Computed values

## ordered In0.75Al0.25P0.5As0.5 (Amm2), +0.5% [001] uniaxial strain
PBEsol results
volume: 25.4 Å³ per atom

## ZnAlAsSe (R3m)
PBEsol+D3(BJ) results
remark: without LO-TO splitting
highest zone-center phonon frequency: 385 cm⁻¹

## BRh2 (Pnnm)
r²SCAN results
formation energy: -0.30 eV per atom

## Li3N (Pm-3m), +2% [001] uniaxial strain
r²SCAN results
volume: 14.7 Å³ per atom
measured: unstrained Li3N (P6/mmm): volume = 11.36 Å³/atom (diffraction)

## AgCsO2 (C2/c)
HSE06 results
calculated band gap: 2.95 eV

## ordered ScSe0.5Te0.5 (R3m)
PET-OMat-S (machine-learned potential) results
volume: 23.4 Å³ per atom

## AlIr2Sn2 (P-3m1)
PBEsol results
density of states within about 0.2 eV of the Fermi level: 0.235 states/eV per atom
shear modulus (Hill average): 55.73 GPa
Young's modulus (Hill average): 149.8 GPa
elastic constant C11: 220.5 GPa
elastic constant C12: 125.7 GPa
elastic constant C13: 129.0 GPa

## InS (Pnnm), under biaxial strain of -1% in the (100) plane
RS-DDH results
calculated band gap: 2.32 eV
measured: unstrained InS (orthorhombic, Pnnm): band gap = 1.9 eV